Simulation summary

compound	symmetry	system	theory	theoretical band gap [eV]	measured
O6 Sn1 Sr1 Te1	No. 149	start: r²SCAN	GW (G₀W₀@r2SCAN)	5.60	-
Ba7 O48 Rh1 Ta16	No. 162	-	r2SCANh	2.51	-
B2 Fe1 In1 O6	No. 148	-	r2SCAN+U	2.62	-
NaPb2BiO6	R3	-	HSE06	1.59	-
Mg24 Pb1 Te32 Zn7	No. 215	-	HSEsol	1.90	-
NaBaAgH4	P3m1	-	r²SCAN	2.79	-
Ca2 O3 Ra1	No. 164	-	HSE06	3.67	-
corundum-type Mg₄Ta₂O₉	-	-	evGW0	7.36	-
KMnO2	C2/m	-	r2SCAN+U	2.57	-
Mo2 S3 Se1	No. 156	-	HSE06+D3	1.14	Mo2 S3 Se1 (alloy, P63/mmc): optical gap 1.79 eV (1 layer, photoluminescence)
Ge4 S1 Se3	No. 6	-	HSE06	1.51	GeS0.25Se0.75 (alloy, Pnma): band gap 1.27 eV (nanostructure, diffuse reflectance)
Cd2Pb2As3P	C2	-	HSE06	0.00	-
Al1 Cl6 Mn1	No. 1	-	HSE06	1.91	-
γ-dicalcium germanate	-	-	HSE06 with spin-orbit coupling	5.46	-
SrAg2Se2	P-3m1	-	DD-RSH-CAM with spin-orbit coupling	1.79	-
Mg56 N48 Si7 Sn1	No. 22	-	HSE06	2.72	-
lanthanum orthoniobate	No. 36	-	HSE06	4.42	LaNbO4 (monoclinic fergusonite, C2/c): band gap 4.35 eV (powder, UV-vis diffuse reflectance)
orthorhombic Y2TiO5	Pnma	-	HSE06	5.19	-
Zr2ReIn	Fm-3m	-	r²SCAN	0.00	-
magnesium hafnate	No. 161	-	evGW0	7.97	-
Cu2 Mg1 S1 Si1 Te3	No. 8	-	HSE06	1.72	-
Zn2SnS4	I-42m	-	DD-RSH-CAM with spin-orbit coupling	3.38	-
Be1 Cd3 Se4	No. 121	-	G0W0 with spin-orbit coupling	2.23	-
O6 Sc3 Zr1	No. 11	-	r²SCAN	0.00	-
Pb7SnTe8	Fm-3m	-	HSE06	0.73	-
N8 Sc2 Y3 Zr3	No. 166	-	r²SCAN	0.00	-
Lu31YO32(O2)16	Cm	-	HSE06	5.93	-
rock-salt yttrium monoarsenide	-	spin-restricted	r2SCAN+rVV10	0.00	-
Al5 N3 O3	No. 25	-	r²SCAN	4.16	-
F6 Pd1 Zr1	No. 148	-	HSE06	4.34	-
Hg1 S3 Sn1	No. 11	-	HSE06+D3	1.34	-
In1 Na1 Te2	No. 140	-	HSE06+D3	1.29	-